Computed values

HgSiN2 in I-42d by r²SCAN -> volume 12.2 Å³ per atom
ZrGeAs in #129 by r²SCAN -> net moment 0.00 μB per atom
In3Se2S2 in #12 by r²SCAN -> phonon-limited resistivity at 300 K along the best direction in r2SCAN, with any correction for spin-orbit coupling 59.05 μΩ cm
NiPtAl2Si2 (101) surface in #115, no spin by r²SCAN -> surface energy 1.48 J/m²
MgZnO2 in #194 by r²SCAN -> energy of formation -2.04 eV per atom
Pb5Cu2Se6 in #8 by HSE06 -> energy of formation -0.50 eV per atom
CuCoO2 delafossite, element: Cu by r²SCAN, harmonic -> root-mean-square displacement of Cu along one axis at 298 K by r2SCAN 0.086 Å
BaCa2 in P-3m1 by r²SCAN -> spin polarisation of the current, negative for the minority spin 24 %, lowest plasma frequency of any direction 2.37 eV, highest plasma frequency of any direction 2.41 eV, resistivity times mean free path 30.9 10⁻¹⁶ Ω m², resistivity times mean free path, along the best axis 30.4 10⁻¹⁶ Ω m², resistivity times mean free path, along the worst axis 31.8 10⁻¹⁶ Ω m²
PbNd3Sn3TaO14 in #152 by r²SCAN -> bulk modulus 170 GPa
PbTiO3 in #55 by r²SCANh -> volume 12.2 Å³ per atom [measured: PbTiO3 (P4mm): volume = 12.62 Å³/atom (298 K, diffraction)]
Li5AgSb2 in #115 by r²SCAN -> net moment 0.00 μB per atom
Au in #213 by r²SCAN -> calculated band gap 0.00 eV [measured: Au (phase not stated): band gap = 0 eV (a metal, no gap)]
SrCaNi2H6 in P4/nmm by r²SCAN -> volume 9.3 Å³ per atom
HfAs2O7 in #14 by G0W0@r²SCAN (with r²SCAN's spin-orbit coupling added) -> calculated least direct gap by G0W0 with spin-orbit coupling 7.48 eV, calculated excess of the least direct gap over the band gap by G0W0 with spin-orbit coupling 0.00 eV
BaSr2Ca2Ge2N6 in C2/m by r²SCAN -> energy of formation -0.86 eV per atom
Lu3Se4 in #139 by r²SCAN+rVV10 -> net moment 0.00 μB per atom
NaCu3S8 in #148 by r²SCAN -> density 3.76 g/cm³, energy above competing phases 66 meV/atom, cohesive energy 3.28 eV/atom, states at Fermi level 0.66 per eV per atom
BiAlTe in #62, temperature: 600, bands: hse06, carriers: electrons, doping: 19 by strained cells' stresses (r²SCAN) -> longitudinal modulus, as AMSET was given it 44 GPa
MgGa2SiAs4 (102) surface in #121 by r²SCAN+rVV10 -> surface energy 0.84 J/m²
NaNbSiO5 in #14 by HSE06 -> calculated band gap 5.04 eV
YB2C2 (001) surface in #140 by r²SCAN -> surface energy 1.69 J/m²
IrZnGa2 (100) surface in #136 by r²SCAN -> surface energy 1.32 J/m²
TlCuHfS3 in #62 by r²SCAN's bands fitted to HSE06's (with spin-orbit coupling) -> band gap of the bands used, in HSE06 with spin-orbit coupling 1.60 eV
NaSr2Zr2TaN6 in C2/m, temperature: 300, bands: hse06, carriers: electrons, doping: 19 by perturbation theory (r²SCAN) -> electronic permittivity, as AMSET was given it 8.1